First-principles data

tetragonal BaCaHfO₆Zr (I-4), (100) biaxial strain, ε = +0.5% by MACE-MPA-0 (machine-learned potential) => atomic volume 14 Å3/atom
rhombohedral AsGaInP (R3m), (0001) biaxial strain, ε = +1.5% by r2SCAN => atomic volume 25 Å3/atom
marcasite-type OsP₂, -2% [100] uniaxial strain by LDA => atomic volume 14 Å3/atom [observed: unstrained OsP2 (Pnnm): volume = 14.64 Å³/atom (diffraction)]
trigonal ordered AlSe₀.₅S₀.₅ (P-3m1) by LDA => atomic volume 22 Å3/atom
Al2InN3 (I4/mmm) by PBEsol => atomic volume 10 Å3/atom
rhombohedral N₂TiW (R-3m), at a pressure of 8 GPa by PET-OMAD-S (machine-learned potential) => atomic volume 9 Å3/atom
orthorhombic HfP₄W₂Zr (Pmm2), (010) biaxial strain, ε = -2.25% by CHGNet 0.3.0 (machine-learned potential) => atomic volume 16 Å3/atom
monoclinic ordered W₀.₈Mo₀.₂ (C2/m), (100) biaxial strain, ε = +0.8% by PET-OMat-S (machine-learned potential) => atomic volume 16 Å3/atom
orthorhombic Al₈MoTi₃ (Imm2), -1% [100] uniaxial strain by PBEsol => atomic volume 15 Å3/atom
WNbCo6 (P4/mmm), +1.2% biaxial strain in the (001) plane by r2SCAN => atomic volume 12 Å3/atom
monoclinic FeS₈Ti₄ (C2/m), at a pressure of 10 GPa by CHGNet 0.3.0 (machine-learned potential) => atomic volume 15 Å3/atom [observed: FeS8Ti4 (C2/m) at ambient pressure: volume = 17.82 Å³/atom (diffraction)]
hexagonal H₂Ni₂Th (P6/mmm) by SevenNet-0 (machine-learned potential) => atomic volume 11 Å3/atom [observed: volume = 10.25 Å³/atom (diffraction)]